Calculated properties

chalcopyrite ZnGeP2 (I-42d); hybrid DFT (HSE06); formation energy per atom -0.3 eV atom⁻¹ [measured: formation enthalpy -96.7 kJ/mol, or -0.251 eV/atom]
Ag3MgSn (R-3m); r2SCAN+rVV10; density 8.34 g/cm^3; cohesive energy Ec 3.01 eV atom⁻¹; total density of states (TDOS) at EF 0.21 per eV per atom
Ag2Cu7 (I4/mmm); DFT (r2SCAN); calculated energy band gap 0.0 eV
Ag4Sc (I4/m), hydrogen interstitial; DFT (r2SCAN); change in total magnetic moment of the cell on adding one H atom 0.00 Bohr magnetons
CoPd3Si8 (Pm-3m); DFT (r2SCAN); calculated energy band gap 0.0 eV
AgAlCd2O4 (I-42m); HSE06 with spin-orbit coupling where it matters, at 300 K; HSE06 electron DOS mass 0.28 mₑ
Fe4Mg3O24V6 (P-1); DFT (r2SCAN); shear elastic modulus 46 GPa; E 118 GPa
N5Zr8 (P-4m2), (100) slab; DFT (r2SCAN); surface energy σ 1.7 J m-2
CaO4SiSr (Pnma); DFT (r2SCAN); net magnetic moment μ 0.0 μB/atom
In4C3 (R-3m), no spin; DFT (r2SCAN); formation energy per atom 0.9 eV atom⁻¹
Ge6LuMn6 (P6/mmm); DFT (r2SCAN); net magnetic moment μ 0.0 μB/atom
fergusonite NbO4Y; DFT (r2SCAN); mean atomic volume 12 Å^3/atom [measured: volume 12.22 Å³/atom (diffraction)]
AlCaO4Y (I4mm); DFT (r2SCAN); compression modulus 180 GPa
O3PbSr (Pnma); hybrid DFT (HSE06); calculated minimum vertical gap between the valence and conduction bands 2.43 eV [measured: band gap 1.76 eV (optical)]
Y4HfN4 (R-3m); DFT (r2SCAN); net magnetic moment μ 0.0 μB/atom
NiP4Si3 (I-42m); r2SCAN+rVV10; mean atomic volume 17 Å^3/atom [measured: volume 17.22 Å³/atom (diffraction)]
FeGe2Rh4 (R-3m); DFT (r2SCAN); compression modulus 204 GPa
FeSi26C27 (F-43m), (110) surface; DFT (r2SCAN); surface energy σ 3.0 J m-2
Bi7O72SbV24 (C2); DFT (r2SCAN); mean atomic volume 15 Å^3/atom
AgNSm3 (Pm-3m); DFT (r2SCAN); density 8.06 g/cm^3; total density of states (TDOS) at EF 1.18 per eV per atom
Cr7Mo (R-3m), (12-32) slab, ISPIN = 1; DFT (r2SCAN); surface energy σ 3.5 J m-2
Ti9O2N4 (P-3c1), (11-23) surface; RPBE; RPBE adsorption energy of H -0.939 eV
STeZn2 (I-42d); DD-r2SCANH with spin-orbit coupling; energy by which the lowest direct gap exceeds the band gap with the DD-r2SCANH functional 0.00 eV
AsGePZn (Cc); r2SCAN+rVV10; net magnetic moment μ 0.0 μB/atom
Dy2S6Tm3 (C2/m); RPBE; RPBE adsorption energy of N 0.44 eV
VNi6Al (P4/mmm), pair: Al V; a learned potential, in random cells that it relaxed and DFT didn't; chemical ordering energy from an ML potential on its own optimized structures, without DFT reoptimization 8 meV atom⁻¹
CY3 (Immm); vdW-DF3-opt2; density 4.67 g/cm^3; energy relative to the most stable decomposition products 57 meV atom⁻¹; total density of states (TDOS) at EF 1.38 per eV per atom
La2O4 (C2/m), (001) slab; DFT (r2SCAN); surface energy σ 0.8 J m-2
SrPd2Pt3 (P6/mmm); DFT (r2SCAN); mean atomic volume 19 Å^3/atom
Al2GeSi3W3 (C2), (201) slab; DFT (r2SCAN); surface energy σ 2.1 J m-2
α-quartz SiO2 (P3221), (01-11) surface; DFT (r2SCAN); surface energy σ 1.3 J m-2 [measured: SiO2 (quartz, P3121): mean surface energy 0.78 J/m² (powder)]
AgH7C5O2 (P21/c); r2SCAN+rVV10; mean atomic volume 9 Å^3/atom